First-principles data

1. orthorhombic Mo₂Co₃Al (space group Cmmm, No. 65), on the lattice of Ti2Co3Al: SOGGA density of states within about 0.2 eV of the Fermi energy 1.129 states/eV per atom
2. cubic Xe (space group Im3̄m, No. 229), +1.2% shear strain between [001] and [110]: HSE06+D3 electron band mass 0.46 m0
3. triclinic C₁₀H₅ClO₃ (space group P1̄, No. 2), at 2 GPa: r²SCAN+D3(BJ) unit-cell edge length a 3.614 Å, unit-cell parameter b 5.643 Å, c-axis lattice parameter 18.03 Å, ρ_calc 1.900 g/cm^3, avg. NN distance rNN 1.215 Å, shortest Cl–neighbor distance in the first coordination shell 1.731 Å
4. CsPbCO3F (space group P-6m2): RPA@r²SCAN formation enthalpy -1.90 eV per atom
5. hexagonal CuFeO₂ (space group P6₃/mmc, No. 194), spins up-up-down-down: WC magnetic moment per atom 0.00 μ_B/atom [measured: CuFeO2 (delafossite, rhombohedral, R-3m): saturation moment per atom 1.25 μB (powder, in a saturating field, 8 K, pulsed-field magnetization)]
6. MoAu5 (space group P-62m), +1% biaxial strain in the (0001) plane: GGA-PBEsol density of states within about 0.2 eV of the Fermi energy 0.567 states/eV per atom, spin polarization near EF 16.91 %, maximum site-projected spin moment 0.648 Bohr magnetons, strain energy Es 3.560 meV/atom, mean biaxial stress (tension positive) 3.060 GPa
7. orthorhombic AgGaTe₂ (space group Amm2, No. 38): HSE density of states within about 0.4 eV of the Fermi energy 0.153 states/eV per atom
8. tetragonal Li₂TiF₆ (space group P4₂/mnm, No. 136), at 9 GPa: evGW@r²SCAN (remark: doubtful: differences from other cells or methods may come from unequal k-meshes, smearings or other settings) theoretical minimum direct band gap 11.13 eV
9. IrSi (space group Pmmn), on the lattice of NiSi: MS-B86bl density of states within about 0.2 eV of the Fermi energy 0.738 states/eV per atom, ⟨vF⟩ 3.574 10⁵ m/s
10. BrI (space group Cmcm), -1% biaxial strain in the (001) plane: HSE06+D3 first-shell Br bond distance (max.) 2.713 Å, strain perpendicular to the (001) plane 0.708 %
11. rhombohedral Pb₄Sn₃Se₇ (space group R3m, No. 160), on the lattice of Pb4Sn3S7: r²SCAN theoretical E_gap 0.00 eV
12. cubic Cu₃IrZn₈ (space group Pm3̄m, No. 221): GGA-PBEsol mean atomic volume 15.6 Å^3/atom
13. ZnSiO3 (space group Pnma): r²SCAN ρ_calc 5.673 g/cm^3, avg. NN distance rNN 1.832 Å, unit-cell edge length a 4.915 Å, unit-cell parameter b 6.993 Å, c-axis lattice parameter 4.819 Å, mean Si-site bond distance (CN = 6) 1.802 Å [measured: ZnSiO3 (ilmenite, R-3): density 5.253 g/cm³ (X-ray density, powder X-ray diffraction)]
14. Y3TaCo8 (space group R3m): GGA-PBEsol density of states within about 0.4 eV of the Fermi energy 1.265 states/eV per atom, spin polarization near EF -36.39 %, maximum site-projected spin moment 0.858 Bohr magnetons
15. orthorhombic MnNi₅Ga₆ (space group Immm, No. 71), -2% biaxial strain in the (001) plane: HSE (remark: not the ground state; doubtful: it relaxed to a cell whose proportions differ from the given one's by over 8%) mean atomic volume 12.3 Å^3/atom
16. tetragonal CaTiO₃ (space group I4/mcm, No. 140), +1.5% uniaxial strain along [110], other dimensions held: MACE-MPA-0 (machine-learned potential) strain energy Es 2.330 meV/atom, uniaxial stress σ (positive in tension) 4.249 GPa